First-principles data

Task: estimate the r²SCAN result for Al₉Ba₄Ca₂ (space group R3̄m, no. 166).
Answer: formation energy per atom -0.3 eV per atom

Q: What does r2SCAN+U, at the ground state's structure give for KMgP (space group P4/nmm, no. 129)?
A: The estimated E_CBM − E_5d for Eu²⁺ is 0.91 eV.

Q: What does r²SCAN give for ZrGa (space group I41/amd)?
A: The D_calc is 6.96 g/cc, the energy relative to competing phases is -56 meV/atom, the cohesive energy per atom is 4.99 eV per atom and the electronic DOS g(EF) is 0.47 per eV per atom.

Task: estimate the HSE06 result for Cu₄Se₄Ti (space group P4̄3m, no. 215).
Answer: calculated Eg 2.1 eV
In experiments on it, the smallest direct gap is 1.35 eV (cubic, Cu-disordered, powder, UV-Vis spectrophotometry).

Q: What does r2SCAN+rVV10 give for the AuCuO₃(1 1 1̄) surface (space group Cc, no. 9) (remark: may be polar)?
A: The surface energy per unit area is 1.2 J/m^2.

Q: What does r2SCAN+U ΔSCF estimate give for AlK₂NaP₂ (space group Ibam, no. 72) (site: K)?
A: The estimated E_CBM − E_5d for Eu²⁺ is 0.89 eV.

Q: What does r²SCAN give for TiN: the TiN(001) surface with 3 Al added and 1 N removed, structure dfc52c?
A: The E_rel (start = 0) is 0.34 eV.

Task: estimate the r2SCAN+rVV10 result for Ba₄FN₃Zn (space group I4mm, no. 107).
Answer: calculated Eg 0.3 eV

Q: What does RPBE give for the Ag₂In₃PdY₃(112̄1) surface (space group P6̄, no. 174)?
A: The RPBE-calculated nitrogen adsorption energy ΔE_N* is -0.95 eV.

Task: estimate the VASP (PBE+U) result for Mg-doped AlN.
Answer: energy level above the valence-band maximum (VBM) 0.7225 eV and Eem 4.29 eV

Task: estimate the r²SCAN result for LuOsB4 (space group Cmmm).
Answer: D_calc 11.43 g/cc, energy relative to competing phases 7 meV/atom, cohesive energy per atom 6.83 eV per atom and electronic DOS g(EF) 0.16 per eV per atom

Q: What does r2SCAN+rVV10 give for CsKI2 (space group Fm-3m)?
A: The net magnetic moment μ is 0.0 μ_B/atom.

Task: estimate the the learned potential PET-OMATPES, at its own relaxed structure and not DFT's result for Cu₂La₇Ni₆ (space group Fm3̄m, no. 225).
Answer: equilibrium volume predicted by a machine-learned interatomic potential 23.45 Å^3/atom, formation energy from a machine learning potential at its own optimized geometries -0.015 eV per atom and energy relative to competing phases from a machine-learning potential at its own optimized geometries 248 meV/atom

Q: What does PBE give for CsOs₂P₂ (space group I4/mmm, no. 139)?
A: The D_calc is 8.24 g/cc, the energy relative to competing phases is -41 meV/atom, the cohesive energy per atom is 5.27 eV per atom and the electronic DOS g(EF) is 0.52 per eV per atom.

Task: estimate the HSE06 defect energies with PBEsol corrections result for Cu₂O:N ([N] = 10^15 cm⁻³, growth temperature 670 °C, anion share 0.4) (remark: an upper limit).
Answer: common logarithm of the compensating charge per cubic centimetre 12

Q: What does PBEsol give for the MgCd₃S₃Te/Ga₃InAs₄ heterostructure with a cation-first interface and −1.5% strain in Ga₃InAs₄?
A: The magnitude of ε_barrier is 4.61 %.

Q: What does r²SCAN give for Gd₃GePt₂Y₂ (space group I4̄2m, no. 121)?
A: The maximum magnetic moment on an individual atom is 7.17 μ_B, the spontaneous magnetization is 0.00 T, the unsigned degree of spin polarisation at EF is 0.0 % and the magnetic energy difference ΔE = E_other − EFM (lowest-energy other order) is -4 meV per magnetic atom.

Task: estimate the optB86b-vdW result for Cl₂HgO₂Pb₂ (space group C2/m, no. 12).
Answer: calculated min. direct gap 2.35 eV

Task: estimate the r²SCAN result for FSSm (space group Amm2, no. 38).
Answer: cell volume per atom 17 Å^3/atom
As measured, FSSm (P4/nmm) has a volume of 17.29 Å³/atom (diffraction).

Q: What does r2SCAN+rVV10 give for příbramite (CuSbSe2) (space group Pnma)?
A: The D_calc is 6.06 g/cc, the energy relative to competing phases is -9 meV/atom and the cohesive energy per atom is 3.33 eV per atom.

Task: estimate the band alignment in G0W0 (on r2SCAN's bands) result for the BrClNb₂O₄(0 0 1) surface (space group P1̄, no. 2).
Answer: G0W0 ionization potential of the most stable surface 8.73 eV and electron affinity χ at the G_0W_0 level 5.33 eV

Q: What does evGW0 from r2SCAN give for rock-salt BaO (space group Fm3̄m, no. 225)?
A: The evGW0 direct band gap is 4.06 eV.
Measurements on it find a smallest direct gap of 3.98 eV (NaCl type, single crystal, 2 K, direct gap at X point).

Task: estimate the r2SCAN+rVV10 result for the L12 Al₃Sc(1 1 0) surface.
Answer: workfunction 4.0 eV

Task: estimate the r2SCAN+rVV10, against HSE06's band edges result for a substitutional beryllium impurity at the boron site in BPS₂Se₂ (space group C2, no. 5).
Answer: dopant acceptor ionisation energy from the valence-band edge 0.52 eV and energy separation between the deepest defect level and the nearest band edge 0.52 eV